Computed values

Within HSE, CuScSeTe (space group R3m) is found to have a formation energy from the elements of -0.98 eV atom⁻¹.
Within DFT-LDA, Sc<sub>2</sub>ZrPd (space group #123) (biaxial ε<sub>∥</sub> = -0.5%, (001) plane) is found to have a Fermi velocity averaged over the Fermi surface of 2.907 10⁵ m/s.
Hf<sub>5</sub>Ga<sub>3</sub> (space group #193) was studied in PET-OMAD-S (machine-learned potential), where its mean atomic volume equals 19.1 Å³/atom. Measurements on it find a volume of 19.48 Å³/atom (diffraction).
Within SevenNet-l3i5 (machine-learned potential), NbTi<sub>2</sub>Te<sub>6</sub> (space group #12) (remark: doubtful: it includes the strain energy of another functional's geometry) is found to have a formation energy from the elements of -0.62 eV atom⁻¹.
C<sub>12</sub>H<sub>4</sub>F<sub>4</sub>Cl<sub>2</sub>O<sub>2</sub> (space group #2) was studied in HSE06+D3, where its theoretical energy gap equals 2.47 eV.
Fe<sub>5</sub>Co<sub>2</sub>Ni (space group #139) (biaxial ε<sub>∥</sub> = -1%, (001) plane) was studied in BEEF-vdW, where its net spin moment equals 2.18 μB per atom.
Mg<sub>4</sub>SiGeO<sub>8</sub> (space group #216) (biaxial ε<sub>∥</sub> = +1.5%, (001) plane) was studied in GGA-PBEsol, where its total energy per atom referenced to zero strain equals 4.095 meV per atom and its average in-plane stress (tensile positive) equals 4.609 GPa.
RhNi<sub>3</sub>Cu<sub>4</sub> (space group #139) was studied in r²SCAN (remark: doubtful), where its wavenumber of the lowest-lying optical phonon at the Brillouin zone centre (negative if imaginary) equals 125.7 cm^-1.
Within GGA-PBEsol, ScHf<sub>3</sub>C<sub>2</sub>Te<sub>2</sub> (space group #164) (0% unlike-species pairs, P-3m1 ordering) is found to have a mean atomic volume of 17.2 Å³/atom.
Within SCAN+rVV10, Au<sub>2</sub>CdGeS<sub>3</sub>Te (space group #8) is found to have a density of states within about 0.2 eV of the Fermi energy of 0.026 states/eV per atom.
Within HSE, In<sub>4</sub>Al<sub>3</sub>Sb<sub>7</sub> (space group #160) (29% unlike-species pairs, R3m ordering) is found to have a theoretical energy gap of 0.94 eV.
Ba2MgAs2 (space group Cmc21) was studied in WC (remark: doubtful: it includes the strain energy of another functional's geometry), where its formation energy from the elements equals -1.06 eV atom⁻¹.
Within r²SCAN, La<sub>6</sub>HfSc<sub>2</sub> (space group #12) (33% unlike-species pairs, C2/m ordering) (remark: doubtful: it includes the strain energy of another functional's geometry) is found to have an energy per atom referenced to the Immm atomic arrangement of -1.225 meV per atom.
Cd2Al3GaTe8 (space group C2) (on the lattice of Mg2Al3GaTe8) was studied in r²SCAN, where its mean nearest-neighbor separation equals 2.663 Å and its average of the 4 shortest interatomic distances from the Cd site equals 2.841 Å.
SrCuAsF (space group #129) was studied in r²SCAN, where its formation energy from the elements equals -1.96 eV atom⁻¹.
Within r²SCAN, Sr<sub>4</sub>Ga<sub>6</sub>O<sub>12</sub>S (space group #217) (+2.25% biaxial strain in (001), no Poisson relaxation) is found to have a mean nearest-neighbor separation of 2.015 Å, a minimum distance from O to its nearest neighbors of 1.855 Å and a largest O–ligand distance in the first coordination shell of 1.859 Å.